First-principles data

[DFT (LDA)] Ni4YAs2 (space group No. 136), hydrogen interstitial defect: H–host binding energy for a single guest atom = 0.23 eV, excess volume of the cell with one added H atom over the pristine cell = 3.6 Å^3, change in total cell magnetisation on addition of one hydrogen atom = 0.00 Bohr magnetons
[DFT (r2SCAN)] FeTaSi (space group No. 62): mean formation energy of a set of vacancies = 2.08 eV
[HSE06 with spin-orbit coupling] ordered Bi2Te1.5S1.5 (space group No. 166): computed band-gap energy = 0.09 eV; vs measured: Bi2Te1.5S1.5 (alloy, R-3m): band gap = 0.2 eV (ARPES at 10-80 K)
[DFT (r2SCAN)] CaBi2O4 (space group C2/m), (001) surface: ionization potential = 5.81 eV
[r2SCAN0] Mg15CuSi8O32 (space group No. 12): enthalpy of formation = -3.00 eV atom⁻¹
[r2SCAN+rVV10] CsGaS3 (space group P21/c): magnetization M = 0.00 μB per atom
[hybrid DFT (HSE06)] ordered Cd0.25Zn0.75O (space group No. 156): computed band-gap energy = 1.71 eV; vs measured: Cd0.25Zn0.75O (alloy, P63mc): band gap = 2.46 eV (film, near-band-edge luminescence)
[optB86b-vdW] Sb2TeSe2 (space group R3m): energy barrier for interlayer sliding = 3.79 meV/Å^2, sliding energy barrier (higher value if there are two interlayer gaps) = 3.79 meV/Å^2
[DFT (r2SCAN)] ZrSnTe4 (space group Cmc21): enthalpy of formation = -0.64 eV atom⁻¹
[hybrid DFT (HSE06)] ordered Sc0.25Ga0.75N (space group No. 8): computed smallest direct gap = 3.44 eV
[HISS] CdCu2SiSeS3 (space group No. 8): computed bandgap energy Eg from HISS = 2.63 eV, computed HISS minimum direct gap minus fundamental gap = 0.00 eV
[r2SCANh] Al15BC8S8 (space group C2): magnetization M = 0.00 μB per atom
[r2SCAN, harmonic] In2AgSc (space group No. 123): frequency of the lowest-lying optic mode at the Brillouin-zone centre (r²SCAN, imaginary taken as negative) = 77 1/cm, highest q = 0 phonon frequency from the analytic part of the r2SCAN dynamical matrix = 220 1/cm, minimum r2SCAN phonon frequency at cell-doubling zone-boundary points (negative if imaginary) = 42 1/cm, frequency of the leading phonon instability in r²SCAN (negative, 0 if no mode is unstable) = 0 1/cm, upper limit of the r2SCAN phonon spectrum = 221 1/cm, avg. phonon freq. (DFT, r2SCAN) = 116 1/cm
[r2SCAN+rVV10] Mg2SrN2 (space group No. 164): average volume per atom = 14.2 Å^3/atom
[r2SCAN+rVV10] Er4GeTe3 (space group No. 65): enthalpy of formation = -1.48 eV atom⁻¹
[r2SCAN+rVV10] (0 1 1)-oriented TiPbO3 surface (space group No. 38): surface energy σ = 1.15 J/m^2
[DFT (r2SCAN)] Cs2RbYCl6 (space group Fm-3m), (331) surface (remark: perhaps lowered by a distortion): surface energy σ = 0.20 J/m^2
[DFT (r2SCAN)] VCd2BiO6 (space group No. 36): ρ = 6.87 g/cm^3, E_hull (compound itself excluded from the hull) = -5 meV per atom, crystal binding energy relative to isolated atoms = 4.42 eV atom⁻¹
[r2SCANh] BiCoZr (space group No. 216): computed band-gap energy = 1.57 eV
[r2SCAN+rVV10] wurtzite-stannite HgCu2SiS4: ρ = 5.30 g/cm^3, E_hull (compound itself excluded from the hull) = -5 meV per atom, crystal binding energy relative to isolated atoms = 3.76 eV atom⁻¹; vs measured: density = 5.2271 g/cm³ (orthorhombic, X-ray density)
[r2SCAN+rVV10] Te2SeO7 (space group Pmn21), (110) surface: surface energy σ = 0.45 J/m^2
[r2SCAN+D4] Y4N3 (space group No. 166): magnetization M = 0.00 μB per atom
[r2SCAN+rVV10] Sc7CoCl12 (space group No. 148): ρ = 2.92 g/cm^3, E_hull (compound itself excluded from the hull) = -44 meV per atom, crystal binding energy relative to isolated atoms = 4.65 eV atom⁻¹
[DFT (r2SCAN)] Ti2CN (space group P4/mmm), dilute Fe solute: dilute heat of solution of Fe = 1.90 eV, solution energy of Fe at the solubility limit = 1.90 eV, ΔV per Fe atom = 0.0 Å^3